Calculations on CsCl-type HoHg with r²SCAN yield an average Bader volume per Ho atom of 17.8 Å3 and an average Bader volume per Hg atom of 31.7 Å3.
With HSE06, we obtain for NaMn(AsO4)(CO3) in P21 a calculated direct gap E$_g$^dir of 3.59 eV.
With r²SCAN, we obtain for MnPt$_5$As in P4/mmm an average volume per atom of 16 A^3/atom.
Calculations on ordered Ta$_{0.5}$Nb$_{0.5}$Se$_2$ in P$\bar{6}$m2 with r2SCAN+rVV10 yield a reflectance dip wavelength of 610 nm and a R at the reflectance dip of 30 %.
Calculations on K$_4$Er$_3$TmTe$_8$ in R$\bar{3}$m with r2SCAN+rVV10 yield a distance between the nearest erbium and tellurium atoms of 3.06 Å, a distance between the nearest thulium and tellurium atoms of 3.06 Å and a distance between the nearest potassium and tellurium atoms of 3.47 Å.
Calculations on CsLiFe2Cl8 in C2/m with r2SCAN+U+rVV10 yield an effective mass of electrons at an angle of 4° to the normal of the (100) plane of 26 m_0, an effective mass of electrons along the crystallographic b axis of 40 m_0 and an electron effective mass along a direction 4° from [001] of 46 m_0.
With r²SCAN, we obtain for Mg$_2$Ag$_5$In$_5$ in Pmmm a density of states at the Fermi level of 0.32 per eV per atom.
With r²SCAN, we obtain for cubic perovskite BaOsO$_3$ a Ba 5d contribution to N(E$_F$) in states per eV per Ba atom of 0.028, an Os 5d contribution to N(E$_F$) in states per eV per Os atom of 0.64 and an O 2p contribution to N(E$_F$) in states per eV per O atom of 0.11.
With HSE06, we obtain for U(C$_2$O$_4$)$_2$·2H$_2$O in C2/c a calculated band gap of 3.2 eV.
With r²SCAN, we obtain for Sc2O2S in P63/mmc an electron band mass of 0.83 m_0.
With r²SCAN, we obtain for MnGa$_4$ in Im$\bar{3}$m a largest local spin moment inside an integration sphere of 1.90 μB. In the lab, MnGa4 (Im-3m) shows an ordered moment of 0.8 μB (for Mn, at 1.5 K, by neutron powder diffraction, on a polycrystal).
Calculations on YNiSn in Pnma with r²SCAN yield a maximum ρλ over the transport axes of 25.4 ×10⁻¹⁶ Ω m².
With r²SCAN, we obtain for ErMnGe in Pnma a largest sphere-integrated spin magnetic moment (4f moments omitted) of 3.74 μB and an energy of the lowest competing magnetic order relative to the lowest altermagnetic order of -13 meV per magnetic atom.
Calculations on Mg2Ru5AlP2 in P4/mbm with r²SCAN yield a density of states at the Fermi level of 0.56 per eV per atom.
Calculations on VRh6Pt5 in Cmmm with r²SCAN yield an average Bader volume per V atom of 8.8 Å3, an average Bader volume per Rh atom of 13.8 Å3 and an average Bader volume per Pt atom of 15.9 Å3.
Calculations on SiP in P$\bar{3}$m1 with r2SCAN+rVV10 yield a VB1–VB2 splitting of 1.55 eV.
With r²SCAN, we obtain for Ca2Ce3NpN6 in C2/m an absolute value of the spin moment μ$_S$ at the Ce site (SOC included) of 0.53 μB, an absolute value of the spin moment μ$_S$ at the Np site (SOC included) of 2.46 μB and a net μ$_{spin}$ (SOC) of 4.73 μB per formula unit.
With r²SCAN, we obtain for KTlSnF$_6$ in P$\bar{3}$1c an electron occupation of the 5s subshell per tin atom of 0.5, a barycentre of the filled part of the Sn 5s band referenced to the valence band edge E$_v$ of -6.29 eV, an electron occupation of the 5p subshell per tin atom of 0.7, a barycentre of the filled part of the Sn 5p band referenced to the valence band edge E$_v$ of -3.94 eV, an electron occupation of the 2p subshell per fluorine atom of 5.6 and a barycentre of the filled part of the F 2p band referenced to the valence band edge E$_v$ of -2.49 eV.
Calculations on Sc5MgGa3 in P63/mcm with r²SCAN yield a Sc 3d contribution to N(E$_F$) in states per eV per Sc atom of 0.81, a Ga 4s contribution to N(E$_F$) in states per eV per Ga atom of 0.004 and a Ga 4p contribution to N(E$_F$) in states per eV per Ga atom of 0.13.
Calculations on KAs$_4$O$_6$(N$_3$) in P6/mmm with r2SCAN + SOC yield a spin splitting of the valence band of 0.00 meV, a linear spin-splitting coefficient for holes of 0.00 eV Å, an energy separation of the spin-split conduction bands of 0.00 meV and a k-linear conduction-band spin-splitting coefficient of 0.00 eV Å.
With HSE06, we obtain for Tl2BaSnTe4 in I-42m a calculated band gap of 0.8 eV.
With r²SCAN, we obtain for La4In3Ge in Pmm2 a maximum ρλ over the transport axes of 478 ×10⁻¹⁶ Ω m².
Calculations on CaMg2Cu2Sn2 in R-3m with r²SCAN yield a Mg quadrupolar coupling constant C$_Q$ (absolute value) of 2.39 MHz, a highest nuclear quadrupole resonance frequency of magnesium of 0.717 MHz, a V$_{zz}$(Cu) of 3.54 ×10²¹ V/m², an EFG asymmetry parameter η at the Cu site of 0.00, a Cu quadrupolar coupling constant C$_Q$ (absolute value) of 18.8 MHz and a highest nuclear quadrupole resonance frequency of copper of 9.41 MHz.
With r²SCAN, we obtain for Ca$_3$Ni$_2$Ga$_4$ in C2/m a formation energy of -0.5 eV/atom.
With r²SCAN, we obtain for FePTe in P2$_1$/c a distance between the nearest iron and phosphorus atoms of 2.21 Å and a distance between the nearest iron and tellurium atoms of 2.56 Å.
Calculations on C$_{16}$H$_8$S$_3$ in Pmn2$_1$ with HSE06 yield a calculated direct gap E$_g$^dir of 3.20 eV and a calculated E$_{gap}$ with SO coupling of 2.85 eV.
Calculations on BaZn$_2$GaSn in I4mm with r²SCAN yield a calculated E$_{gap}$ with SO coupling of 0.00 eV.
With r²SCAN, we obtain for La$_2$Mg$_4$CuAg in Amm2 a modulus of elasticity in shear of 25.4 GPa, an elastic modulus of 64.7 GPa, a Poisson ratio (ν) of 0.28, a D$_{calc}$ of 4.64 g/cm^3, a bulk modulus of elasticity of 48.1 GPa and a universal anisotropy index A^U of 0.75.
Calculations on NiPdO$_3$ in C2/c with r2SCAN+U (remark: elastically unstable) yield a 44 component of the elastic stiffness tensor in Voigt notation of 65.4 GPa, a 55 component of the elastic stiffness tensor in Voigt notation of 42.8 GPa, a 66 component of the elastic stiffness tensor in Voigt notation of -17.7 GPa, a 15 component of the elastic stiffness tensor in Voigt notation of 17.4 GPa, a 25 component of the elastic stiffness tensor in Voigt notation of 25.7 GPa and a 35 component of the elastic stiffness tensor in Voigt notation of 22.9 GPa.
Calculations on Mn2PtAuSb2 in R3m with r²SCAN yield a formation energy of -0.4 eV/atom.
Calculations on La7RhBr12 in R-3 with r2SCAN+rVV10 yield a magnetic polarization J of 0.020 T and a spin polarization P at the Fermi energy of -43 %.
Calculations on V$_5$Rh$_4$Ir in P4/mmm with r²SCAN yield a magnetization M of 0.0 Bohr magnetons per atom.